Experimentally, PbBr2 (Pnma) has a band gap of 4.1 eV (8 K, two-photon excitation spectroscopy). PbBr2 (space group Pca21) was studied in HSE06+D3, where its calculated band gap Eg equals 3.32 eV.
SrCuInS3 (space group Cmcm) was studied in HSE, where its calculated band gap Eg equals 1.64 eV.
Within HSE, Ba2HfSnO6 (space group P4/mmm) is found to have a calculated band gap Eg of 3.34 eV.
Sr2MgCdAs2Se (space group P2/m) was studied in HSE, where its calculated band gap Eg equals 1.86 eV.
In the lab, SnO2 (P42/mnm) shows a band gap of 3.5 eV (n-type electrode). Within HSE, pyrite-type SnO2 (space group Pa-3) is found to have a calculated band gap Eg of 2.68 eV.
MgZn2Te3 (space group Cc) was studied in HSEsol, where its calculated band gap Eg equals 2.51 eV.
Mg12Sb6ON17 (space group P1) was studied in r2SCANh, where its calculated band gap Eg equals 1.23 eV.
Within HSE, LiTcO4 (space group F-43m) is found to have a calculated band gap Eg of 5.07 eV.